Calculated properties

Ba2SnTiO6 (space group Fm-3m)
functional: r²SCAN
energy relative to the Amm2 phase: -2.13 meV/atom

Ge2As2Te5 (space group P-3m1, no. 164), +3% uniaxial strain along [11-20]
functional: GLLB-SC
effective mass of electrons: 0.11 m₀

ordered Hf0.5Zr0.5S2 (space group P-3m1, no. 164), +3% biaxial strain in the (0001) plane
functional: PBE+D3(BJ)
E_strained − E_unstrained: 18.59 meV/atom
average in-plane stress (tensile positive): 4.452 GPa

zinc-blende Si0.5Ge0.5 (space group F-43m, no. 216)
functional: SCAN
theoretical bandgap: 0.79 eV
observed: Si0.5Ge0.5 (alloy, amorphous): optical gap 1.45 eV (film, hydrogenated a-Si,Ge:H, about 50 at.% Ge, glow discharge, Tauc plot)

alpha-quartz SiO2 (space group P3221)
functional: non-SCC DFTB (tight binding)
remark: without LO-TO splitting
highest Γ-point phonon frequency: 1178 cm⁻¹
observed: highest zone-centre phonon 1157 cm⁻¹ (1.5 K, infrared reflectivity fit)

AgCuIn2 (space group P4mm, no. 99)
functional: rev-vdW-DF2
a: 3.216 Å
unit-cell edge length c: 7.720 Å
density: 8.342 g cm⁻³
⟨dNN⟩: 2.808 Å

3C-AlN, +2% uniaxial strain along [001], other dimensions held
functional: PBE
E_strained − E_unstrained: 3.633 meV/atom
longitudinal stress in uniaxial tension (+) or compression (−): 5.611 GPa

AuCo4In3 (space group P-6m2, no. 187), at 2.5 GPa
functional: PBEsol
N(E) within ~0.2 eV of EF: 1.021 states/eV per atom
spin polarisation near the Fermi level: -63.60 %
largest single-site spin moment (m_max): 1.871 Bohr magnetons

ordered Zr0.5Hf0.5O2 (space group P4/mmm, no. 123), on the lattice of ZrTiO4
functional: LDA
effective mass of electrons: 0.73 m₀

Mg3SeTe2 (space group Imm2, no. 44)
functional: PBEsol
lowest q = 0 optical phonon frequency ν_opt (minus sign if imaginary): 49.14 cm⁻¹
average electronic part of the relative permittivity: 5.388

NbWMo2S8 (space group Imm2, no. 44), +1.5% biaxial strain in the (010) plane
functional: PBE+D3(BJ)
d_max from Nb to its first coordination shell: 2.463 Å
εzz (z normal to the (010) plane): -0.389 %

IrHf2TaO8 (space group Cmm2, no. 35)
functional: HSE06@PBE
theoretical Eg (direct): 2.621 eV